Calculated properties

Crystal; Symmetry; System; Functional; Remark; Calculated band gap [eV]; lab value
monoclinic C10H10F6ClN2P; C2/m; +4.5% shear deformation between [100] and [010]; DD-RSH-CAM; doubtful: the differences between the cells may be largely numerical noise or rounding; 7.62; -
Pb2Sn3O8; C2/m; -; HSE; -; 3.42; -
Hf3Cr2In3; Immm; no spin; HSE; -; 0.00; -
cubic AgCr4MnSe8 (silver chromium manganese selenide); F-43m; -; HSE; -; 0.00; -
BaSrCa2Te8; P422; -; SCAN; -; 0.47; -
orthorhombic digallium pentatelluride; Cmc21; uniaxial strain ∥ [100]: +1.6%; LDA; -; 0.65; Ga2Te5 (I4/m): smallest direct gap 1.36 eV (film, optical absorption corrected for scattering)
monoclinic intermetallic NiAgCu6; P2/m; under 5 GPa pressure; HSE; -; 0.00; -
monoclinic nickel germanide; C2/m; +1.5% equibiaxial strain in (001); HSE; -; 0.00; -
orthorhombic intermetallic NiCu5; Cmmm; -; HISS; -; 0.00; -
rhombohedral Mg2HgZnS4 (magnesium mercury zinc sulfide); R3m; cell parameters taken from Cd2HgZnS4; HSE; -; 1.93; -
tetragonal intermetallic Pd5Cu4; I4/mmm; biaxially strained by +2% in the (100) plane, cell otherwise fixed; HSE; -; 0.00; -
hexagonal intermetallic NbIr2; P6/mmm; -; HSE; -; 0.00; -